First-principles data

- In2O3 in Pbcn, +2.4% shear strain between [001] and [010]: TPSS (remark: doubtful) hole mass (harmonic mean over directions) 2.348 m_e
- K2MnGeF6 in R-3: WC net magnetic moment 0.50 μB per atom
- Al2Se3 in Pna21, -1.6% uniaxial strain along [100]: GGA-PBEsol hole mass (harmonic mean over directions) 0.321 m_e, energy relative to the unstrained cell 1.733 meV/atom, uniaxial stress, positive in tension -1.550 GPa
- Ag2CrSe2F in Pmmn, spins alternating (010) planes: WC (remark: doubtful: it includes the strain energy of another functional's geometry) energy relative to the ferromagnetic start 66.70 meV per Cr atom
- RaSnF6 in R-3, no. 148: r2SCANh theoretical smallest direct gap 7.393 eV
- CrSb2 in Pnn2, no. 34, +1% [100] uniaxial strain: DFT-LDA density of states within about 0.4 eV of the Fermi level 0.419 states/eV per atom, largest spin moment on one atom 2.928 μB [experiment: unstrained CrSb2 (orthorhombic marcasite, Pnnm): ordered moment = 1.9 μB (for Cr, neutron diffraction)]
- Co7Ir in I4/mmm: r²SCAN density of states within about 0.2 eV of the Fermi level 0.918 states/eV per atom, spin polarisation near the Fermi level -68.22 %, largest spin moment on one atom 2.012 μB
- TiRuAl2 in F-43m, no. 216, (111) biaxial strain, ε = +0.75%: QSGW theoretical band gap 0.74 eV
- BaNiBiO6 in P312, no. 149: SevenNet-0 (machine-learned potential) shear modulus (Hill average) 28.65 GPa, Young's modulus (Hill average) 76.70 GPa, elastic constant C11 137.7 GPa, elastic constant C12 79.27 GPa, elastic constant C13 53.42 GPa, elastic constant C33 92.42 GPa
- Ru4Co2NiAl7 in C2/m, no. 12: MS-B86bl density of states within about 0.4 eV of the Fermi level 0.345 states/eV per atom
- LuGa2Al4P7 in Imm2, no. 44: GGA-PBEsol volume 21.4 Å³ per atom
- BaZrTi2O7 in C2, no. 5: GGA-PBEsol shear modulus (Hill average) 37.00 GPa, Young's modulus (Hill average) 98.03 GPa, Poisson's ratio (Hill average) 0.325, longitudinal speed of sound in a polycrystal 5.721 km/s, transverse speed of sound in a polycrystal 2.915 km/s
- AuAg in P21/m, no. 11, cell parameters taken from AuIn: optPBE-vdW theoretical band gap 0.00 eV
- CsPo in Pbam, no. 55: GGA-PBEsol formation energy -0.74 eV per atom
- C2N2O6S2 in C2/c, at 3 GPa: HISS theoretical band gap 6.01 eV
- Sn3Si2GeN8 in Cm, no. 8: HSE mean electron effective mass 0.26 electron masses
- CoGaO3 in P63/mmc, no. 194: SCAN (remark: doubtful: it includes the strain energy of another functional's geometry) formation energy -1.67 eV per atom
- P2-NaCoO2 in P63/mmc: DFT-LDA theoretical band gap 0.71 eV
- Tl2TaSBr5 in I4mm: PET-OMAD-S (machine-learned potential) formation energy -0.95 eV per atom
- Ti2Pt3S4Se6 in P3m1, at 8 GPa: r2SCAN+D3(BJ) volume 18.1 Å³ per atom
- TiTaNb in P3m1, no. 156: GGA-PBEsol formation energy 0.02 eV per atom
- Mn2SeTe in P3m1, no. 156: MACE-MPA-0 (machine-learned potential) (remark: not the ground state; without LO-TO splitting) highest zone-center phonon frequency 199 cm⁻¹
- Hf2Pt2GaBi in Pmn21, no. 31: HSE (remark: doubtful: it includes the strain energy of another functional's geometry) energy relative to the I-42d order 7.416 meV/atom
- Hf2GeSiO8 in P2/m, no. 10: DD-RSH-CAM theoretical smallest direct gap 4.762 eV
- CaH2 in P42/mnm: HSE06+BSE binding energy of the lowest direct exciton 0.677 eV, energy of the lowest bright exciton 3.420 eV, onset of strong absorption (10 per μm) 3.259 eV, reflectance at 589 nm 12.08 %, refractive index at 589 nm 2.066
- FePd4Ni4 in C2/m: GGA-PBEsol (remark: without LO-TO splitting) highest zone-center phonon frequency 250 cm⁻¹
- AgCu2SbTe4 in I-42m, no. 121: GGA-PBEsol (remark: without LO-TO splitting) highest zone-center phonon frequency 185 cm⁻¹
- RuZrN2 in C2/m, no. 12: r²SCAN formation energy -0.97 eV per atom
- VSnTiS6 in Cm, no. 8: vdW-DF-cx (remark: doubtful) density of states within about 0.2 eV of the Fermi level 0.394 states/eV per atom
- Pt5PdS12 in C2/m, no. 12, +0.8% [100] uniaxial strain: rev-vdW-DF2 hole mass (harmonic mean over directions) 1.412 m_e, energy relative to the unstrained cell 0.532 meV/atom, uniaxial stress, positive in tension 1.123 GPa
- WMoN2 in P-6m2: HSE formation energy -0.15 eV per atom
- YMnIn in C2/m: r²SCAN volume 21.2 Å³ per atom